olshanskyite (Ca2[B3O3(OH)6](OH)·3H2O): theory against experiment

Volume: experiment: 8.11 Å³/atom (diffraction) | calculated: r²SCAN 7.95 Å³/atom